Calculated properties

At the HSE level, MnSn2 [I4/mcm] shows a density of states within about 0.4 eV of the Fermi energy of 0.452 states/eV per atom, a spin polarization P close to the Fermi level of -20.14 % and a largest atomic spin magnetic moment of 4.267 μ_B. In the lab, MnSn2 (I4/mcm) shows an ordered moment of 2.36 μB (CuAl2 (C16) type, for Mn, 77 K, neutron diffraction).
At the HSEsol level, TiZrSb [I4/mmm, No. 139] shows a density of states within about 0.4 eV of the Fermi energy of 0.607 states/eV per atom.
According to r²SCAN, TaFeNiGa [I-4m2] has a density of states within about 0.4 eV of the Fermi energy of 0.326 states/eV per atom, a spin polarization P close to the Fermi level of 28.49 % and a largest atomic spin magnetic moment of 1.523 μ_B.
At the rev-vdW-DF2 level, Hf2MoPt [P4/mmm] shows a density of states within about 0.4 eV of the Fermi energy of 0.649 states/eV per atom.
At the rev-vdW-DF2 level, Ta3S2 [I4/mmm, No. 139] shows a density of states within about 0.4 eV of the Fermi energy of 0.539 states/eV per atom.
According to HSE12s, Zr2TaRu6Al3 [Cmmm, No. 65] (same cell size and shape as Zr2TaRu6In3) has a density of states within about 0.4 eV of the Fermi energy of 0.299 states/eV per atom.
According to AM05, Ba2SrLaO4 [C2/m] has a density of states within about 0.4 eV of the Fermi energy of 0.235 states/eV per atom.
At the PBEsol+SOC level, rock-salt chromium mononitride [Fm-3m, No. 225] shows a density of states within about 0.4 eV of the Fermi energy of 0.913 states/eV per atom, a largest atomic spin magnetic moment of 2.439 μ_B and a largest magnitude of the atomic orbital moment μL of 0.036 μ_B. Experimentally, it has an ordered moment of 2.4 μB (for Cr, in the orthorhombic phase below the Néel point, by neutron diffraction).
According to WC, WFe2ScN [P4/mmm] has a density of states within about 0.4 eV of the Fermi energy of 0.788 states/eV per atom and a largest atomic spin magnetic moment of 1.994 μ_B.
According to r²SCAN, HfSn4Se9Te [P3m1, No. 156] has a density of states within about 0.4 eV of the Fermi energy of 0.084 states/eV per atom.
At the HSE level, V3GaC2 [P6_3/mmc, No. 194] shows a density of states within about 0.4 eV of the Fermi energy of 0.365 states/eV per atom.
According to SG4, Al2Ga2N2PAs [Fmm2, No. 42] has a density of states within about 0.4 eV of the Fermi energy of 0.157 states/eV per atom and an E_mix (ref. Ga4N2PAs and Al4N2PAs, both I-42m) of -2.932 meV/atom.
At the HSE level, YRu2Si2 [Fmmm] shows a density of states within about 0.4 eV of the Fermi energy of 0.345 states/eV per atom.
At the optB86b-vdW level, In3Ga3N5As [P3m1, No. 156] shows a density of states within about 0.4 eV of the Fermi energy of 0.172 states/eV per atom.
At the HSE level, Au3Sn6BiSb2 [C2/m, No. 12] (-0.75% [001] uniaxial strain) shows a density of states within about 0.4 eV of the Fermi energy of 0.395 states/eV per atom, a total energy per atom referenced to zero strain of 0.153 meV/atom and a σ (uniaxial, tension positive) of -0.362 GPa.
At the AM05 level, YLu3Zr2P6 [Amm2, No. 38] shows a density of states within about 0.4 eV of the Fermi energy of 0.272 states/eV per atom.
At the mBEEF level, TaNbPt2 [C2/m, No. 12] shows a density of states within about 0.4 eV of the Fermi energy of 0.759 states/eV per atom.
According to TPSS, AgCuSb [P4/nmm] has a density of states within about 0.4 eV of the Fermi energy of 0.309 states/eV per atom.
According to GGA-PBEsol, Ir2In2Al [C2/m, No. 12] has a density of states within about 0.4 eV of the Fermi energy of 0.337 states/eV per atom and a maximum phonon frequency at Γ (simulation cell) of 429.4 cm-1.
At the DFT-LDA level, La2Fe2Si2C [C2/m, No. 12] shows a density of states within about 0.4 eV of the Fermi energy of 0.558 states/eV per atom.
At the v2-sregTM level, Co2RhNi3Cd6 [Immm] shows a density of states within about 0.4 eV of the Fermi energy of 0.619 states/eV per atom, a spin polarization P close to the Fermi level of -21.48 % and a largest atomic spin magnetic moment of 1.558 μ_B.
According to AM05, Mg6La4AgAu [Fmm2, No. 42] has a density of states within about 0.4 eV of the Fermi energy of 0.817 states/eV per atom.
At the r²SCAN+SOC level, Ti8Pb3Ge [Imm2] shows a density of states within about 0.4 eV of the Fermi energy of 0.895 states/eV per atom.
According to SOGGA, Cu3AuAg8 [C2/m] has a density of states within about 0.4 eV of the Fermi energy of 0.259 states/eV per atom.
At the r²SCAN-L level, strontium disilicide (SrSi2) [P6_3/mmc, No. 194] shows a density of states within about 0.4 eV of the Fermi energy of 0.266 states/eV per atom.
At the r²SCAN level, Ti2V3Fe [R-3m, No. 166] shows a density of states within about 0.4 eV of the Fermi energy of 1.009 states/eV per atom.
According to HSE, MnGa2 [P6/mmm, No. 191] has a density of states within about 0.4 eV of the Fermi energy of 0.333 states/eV per atom, a maximum phonon frequency at Γ (simulation cell) of 221.5 cm-1 and a largest atomic spin magnetic moment of 4.513 μ_B.
At the r²SCAN level, La3Fe6SiGe2 [C2/m, No. 12] shows a density of states within about 0.4 eV of the Fermi energy of 0.776 states/eV per atom, a spin polarization P close to the Fermi level of -23.31 %, a maximum phonon frequency at Γ (simulation cell) of 381.1 cm-1, a largest atomic spin magnetic moment of 2.324 μ_B and an E_mix (ref. LaFe2Si and LaFe2Ge, both R-3m) of 0.124 meV/atom.
At the rVV10 level, Zr2STe3 [Cm, No. 8] (remark: doubtful: it relaxed to a cell whose proportions differ from the given one's by over 8%) shows a density of states within about 0.4 eV of the Fermi energy of 0.264 states/eV per atom.
At the mBEEF level, Pb6S5 [C2/m, No. 12] (+2% biaxial strain parallel to (001)) shows a density of states within about 0.4 eV of the Fermi energy of 0.134 states/eV per atom.
According to sX-LDA, Pt3Se4S4 [R3] has a density of states within about 0.4 eV of the Fermi energy of 0.403 states/eV per atom.
At the optB88-vdW level, TaTi2Co9 [P-3m1, No. 164] shows a density of states within about 0.4 eV of the Fermi energy of 1.306 states/eV per atom.